Computed values

Within r2SCAN meta-GGA, a (0001)-oriented surface of Mg₃Sb₂ in P3̄m1 is found to have a surface energy of 0.41 J m-2.
Within r2SCAN meta-GGA, TiCaSe₂ in Pmmn (remark: the magnetic order is undecided) is found to have a magnetization M of 0.00 μB per atom.
Within r2SCAN meta-GGA, CoNbB in P6̄2m is found to have a bulk modulus B of 264 GPa.
Within r²SCAN+rVV10, MgZnSb2 in P42/mmc is found to have a magnetization M of 0.00 μB per atom.
Within r2SCAN meta-GGA, Ruddlesden-Popper Mo₂Sr₃O₇ is found to have a shear modulus of 75 GPa and a tensile modulus of 195 GPa.
InAgSe₂ in P3m1 was studied in r²SCAN+rVV10, where its average volume per atom equals 24.3 A^3/atom. Measurements on InAgSe2 (I-42d) find a volume of 27.27 Å³/atom (diffraction).
LaF₃ in Pm3̄n was studied in r2SCAN meta-GGA, where its shear modulus equals 61 GPa and its tensile modulus equals 159 GPa. Experimentally, LaF3 (P-3c1) has a shear modulus of 46 GPa and a Young's modulus of 120 GPa.
Mn₃BaSe₄ in Cm was studied in r2SCAN meta-GGA, where its ΔEf equals -1.30 eV per atom.
Mn₃Si in I4/mmm was studied in r²SCAN+rVV10, where its density equals 6.72 g/cc, its cohesive energy equals 4.12 eV per atom and its electronic density of states at the Fermi level N(EF) equals 0.398 per eV per atom. In experiments on Mn3Si (Fm-3m), the density is 6.72 g/cm³.
Within r2SCAN meta-GGA, Zn₄VTi in F4̄3m is found to have a maximum atomic magnetic moment μ_max of 2.49 Bohr magnetons, a saturation magnetisation μ_0M_s of 0.37 T, a modulus of the electron spin polarization P(EF) of 36 % and an energy change from FM to the most stable non-FM ordering of 7 meV per magnetic atom.
Within r2SCAN meta-GGA, the (101) surface of NbV5Au2 in P-4m2 is found to have a surface energy of 2.42 J m-2.
Within r²SCAN+rVV10, TiK₂O₂S in Cmcm (temperature: 300) is found to have a κL,c(300 K) from DFT (r2SCAN) + phonon BTE of 6.41 W m⁻¹ K⁻¹.
FeCuO₃ in R3̄ was studied in r²SCAN+U, where its ΔEf equals -1.10 eV per atom.
Ga₂BeO₄ in Fd3̄m was studied in r2SCAN meta-GGA, where its shear modulus equals 128 GPa and its tensile modulus equals 319 GPa.
Within r2SCAN meta-GGA, OsScO₄ in P4̄2₁m is found to have a shear modulus of 93 GPa and a tensile modulus of 244 GPa.
Within r2SCAN meta-GGA, IrNi₂Fe₂ in P6₃/mmc is found to have a maximum atomic magnetic moment μ_max of 3.05 Bohr magnetons, a saturation magnetisation μ_0M_s of 1.56 T, a modulus of the electron spin polarization P(EF) of 58 % and an energy change from FM to the most stable non-FM ordering of 18 meV per magnetic atom.